{"compound": "ScIn2GaO6", "space_group": "No. 148", "system": "R-3 order with 0% unlike pairs", "method": "PBE", "energy relative to the R3 order [meV/atom]": -6.085}
{"compound": "In2AlAsSb2", "space_group": "No. 6", "system": "+1% biaxial strain in the (010) plane", "method": "PBE", "energy relative to the unstrained cell [meV/atom]": 1.760, "mean in-plane stress, positive in tension [GPa]": 0.888}
{"compound": "Ga4PN3", "space_group": "No. 215", "method": "PBEsol", "volume [Å³/atom]": 13.8}
{"compound": "In2GaP2As", "space_group": "No. 44", "method": "PBE", "volume [Å³/atom]": 25.5}
{"compound": "C11b WSi2", "method": "PBE", "volume [Å³/atom]": 13.7, "measured": "volume = 13.48 Å³/atom (diffraction)"}
{"compound": "MoTiTe4", "space_group": "P-3m1", "method": "r2SCAN", "remark": "doubtful: it includes the strain energy of another functional's geometry", "formation energy [eV/atom]": -0.45}
{"compound": "Sr2ScNbO6", "space_group": "No. 38", "system": "+1.5% biaxial strain in the (010) plane", "method": "PBEsol", "lattice constant a [Å]": 8.185, "lattice constant b [Å]": 5.666, "lattice constant c [Å]": 5.834, "density [g/cm³]": 5.022, "mean distance to the nearest neighbour [Å]": 2.095, "shortest distance from O to its first shell of neighbours [Å]": 1.902}
{"compound": "CsReS4", "space_group": "No. 141", "method": "PBEsol", "lowest optical phonon at the zone centre (negative if imaginary) [cm⁻¹]": -39.57}